Calculated properties

zirconium nickel silicide (Zr₄NiSi) in #97 was studied in r²SCAN+rVV10, where its calculated band gap equals 0.0 eV.
RhSn in P213 was studied in PBEsol, where its volume equals 17 Å³/atom. Experimentally, it has a volume of 16.90 Å³/atom (diffraction).
copper silver gallium bromide (CuAgGa₂Br₈) in #5 (at p = 6 GPa) was studied in r²SCAN+D3(BJ), where its calculated smallest direct gap equals 2.291 eV.
Within MACE-MPA-0 (machine-learned potential), MgCd7C4 in P-43m is found to have a highest zone-centre vibration of the computed cell of 297.3 cm⁻¹.
Within r²SCAN+D3(BJ)-ATM, scheelite lutetium orthovanadate is found to have a static dielectric constant of 16.
Within PBEsol, TiTa5Pt2 in P-4m2 is found to have a bulk modulus of 235 GPa.
Within PBEsol, sodium copper silver chloride (Na₂CuAg₃Cl₆) in #5 (ε_biax = -1.2% in the (100) plane) is found to have a lowest optical phonon at the zone centre (negative if imaginary) of 21.13 cm⁻¹.
Within r²SCAN+rVV10, Bi1 Lu2 O6 P1 in #160 is found to have a volume of 16 Å³/atom.
Within MACE-MPA-0 (machine-learned potential), intermetallic AlHfPd₂ in #123 (remark: without LO-TO splitting) is found to have a highest zone-center phonon of 248 cm-1.
Within r²SCAN+rVV10, rubidium gold fluoride (Rb₂AuF₅) in #123 is found to have a volume of 20 Å³/atom.
Cd4SSe3 in Pm (+0.8% biaxial strain in the (001) plane) was studied in PET-OMat-S (machine-learned potential), where its lowest optical phonon at the zone centre (negative if imaginary) equals 36.24 cm⁻¹.
Within PBEsol, O6 S1 Te1 in #148 (lattice fixed to that of TeSeO₆) (remark: doubtful) is found to have a mean electronic relative permittivity of 7.862 and a long-wavelength refractive index (mean over directions) of 2.804.
strontium disulfide in #15 was studied in PBEsol (remark: without LO-TO splitting), where its highest zone-center phonon equals 440 cm-1. When SrS2 (C2/c) is measured, the highest zone-centre phonon is 474 cm⁻¹ (nanostructure, Raman).
Within r2SCAN, magnesium germanium nitride in #166 (ε_biax = +3% in the (10-10) plane) is found to have a lattice constant c of 15.31 Å, a density of 5.260 g/cm³, a mean distance to the nearest neighbour of 2.054 Å, a shortest distance from Ge to its first shell of neighbours of 2.006 Å, a longest distance from Ge to its first shell of neighbours of 2.088 Å and a strain normal to the (10-10) plane of -1.106 %. In the lab, unstrained MgGeN2 (Pna21) shows a density of 4.41 g/cm³ (X-ray density, X-ray powder diffraction).
Within PBEsol, magnesium palladium platinum hydride (Mg₂PdPtH₈) in #12 is found to have a formation energy of -0.2 eV/atom.
Within Tersoff (force field), Ge9 Si7 in #156 ([0001] axis strained uniaxially by +0.8%) is found to have an energy relative to the unstrained cell of 0.687 meV/atom and a uniaxial stress, positive in tension of 1.281 GPa.